Computed values

| Crystal | Symmetry | System | Theory | Remark | Computed smallest valence-to-conduction band gap at the same k-point [eV] | observed |
|---|---|---|---|---|---|---|
| WMoSe4 | P-6m2 | - | GW (G0W0 from LDA) | doubtful | 1.788 | WMoSe4 (alloy, P63/mmc): smallest direct gap 1.56 eV (optical absorption at room temperature) |
| Sn3S4Se2 | - | sheet, +1% biaxial strain in its plane | DFT-PBEsol | - | 1.040 | - |
| HfZrO4 | Cmmm | +2.25% shear strain between [100] and [010] | LDA (VWN) | - | 3.479 | - |
| ordered WS₁.₅Se₀.₅ | P3̄m1 | biaxially strained by +2.4% in the (0001) plane | DFT (LDA) | - | 1.371 | - |
| cubic barium dichloride | - | -1.5% uniaxial strain parallel to [001] | DFT (LDA) | - | 5.251 | - |
| ditantalum pentoxide (Ta₂O₅) | Pmm2 | at 20 GPa | HSE06@PBE | - | 4.537 | Ta2O5 (Amm2) at ambient pressure: band gap 4.0 eV (powder, diffuse reflectance) |
| ZB indium monophosphide | - | biaxially strained by +3% in the (001) plane | DFT-r2SCAN | - | 0.691 | unstrained InP (zinc blende, F-43m): band gap 1.34 eV (300 K) |
| Y₃Si₆N₁₁ | P4bm | at 3 GPa | HSE06@PBE | - | 4.525 | - |
| CdZnS2 | P3m1 | +2.4% biaxial strain in the (10-10) plane, other dimensions held | PBE0@PBE | - | 2.727 | - |
| ZrSi₇C₈ | P3m1 | at the lattice parameters of GeSi₇C₈ | GFN1-xTB (tight binding) | - | 1.133 | - |
| HfSiC2 | P63mc | - | DFT-HSE06 | - | 1.817 | - |
| HfZrO₃Se | Pmm2 | - | PBE0@PBE | - | 2.840 | - |
| magnesium aluminium hydride (MgAl₂H₈) | - | atomically thin sheet | WC | - | 4.747 | - |
| Ag₂MgHgAs₂S₆ | P1 | -0.75% uniaxial strain parallel to [100] | HSE06+D3(BJ) | - | 2.554 | - |
| plumbous bromide (PbBr₂) | Cmce | - | DFT (LDA) | doubtful: a label or description may not fit the structure that was computed | 2.313 | PbBr2 (Pnma): band gap 4.23 eV (from exciton spectrum) |
| MgCd₂Te₃ | Imm2 | - | DFT-PBEsol | - | 1.192 | - |
| ordered Si₀.₅Ge₂.₅N₄ | Pm | biaxially strained by +1.5% in the (001) plane | HSE06@PBE | - | 3.857 | - |
| BiTeCl | P63mc | +1.6% biaxial strain in the (0001) plane | DFT (LDA) | - | 0.961 | BiTeCl (P63mc): band gap 0.77 eV (an absorption edge that doping may raise slightly, at 5 K, by infrared transmission, on thin flakes) |
| GaS | P-6m2 | - | HSE06@PBE | - | 2.653 | GaS (hexagonal layered, P63/mmc): smallest direct gap 3.1 eV |
| ScBN₂ | P3m1 | - | HSE03 | - | 3.087 | - |
| scandium sesquioxide (Sc₂O₃) | R3̄c | -2% uniaxial strain parallel to [11̄00] | HSE03 | - | 5.936 | unstrained Sc2O3 (Ia-3): band gap 5.7 eV |
| H₂NbBiO₆ | R3̄ | - | DFT-r2SCAN | - | 1.639 | - |
| ZrSSe | P3m1 | -1.2% uniaxial strain along [11-20] | DFT-r2SCAN | - | 1.397 | - |
| AlSb | F-43m | -1.5% biaxial strain in the (001) plane | B3PW91 | - | 2.986 | unstrained AlSb (F-43m): smallest direct gap 2.3 eV (300 K) |
| K2CuBiBr6 | Fm-3m | on the lattice of K2CuBiI6 | DFT-HSE06 | - | 2.689 | - |
| zincblende Si₀.₅Ge₀.₅ | - | - | GW (G0W0 from PBE) | - | 2.202 | - |
| Ca₃In₂As₄ | Pnnm | biaxially strained by -3% in the (010) plane | DFT-PBEsol | - | 0.268 | - |
| Ga₂AlP₃ | P3m1 | +1% (112̄0) biaxial strain, out-of-plane dimension fixed | DFT-PBE | - | 1.594 | - |
| AlBN₂ | P4̄m2 | - | GW (G0W0 from PBE) | - | 4.446 | - |
| K₂As₄S₇ | C2/c | at the lattice parameters of K₂Sb₄S₇ | HSE06@PBE | - | 2.557 | - |
| stannic selenide (SnSe₂) | - | atomically thin sheet, at the lattice parameters of SnS₂ | HSE03 | - | 1.585 | - |
| tungsten sulfide selenide (WSeS) | Cm | biaxially strained by +2% in the (001) plane | HSE06@PBE | - | 1.281 | WSeS (alloy, P63/mmc): optical gap 1.77 eV (1 layer, micro-photoluminescence peak) |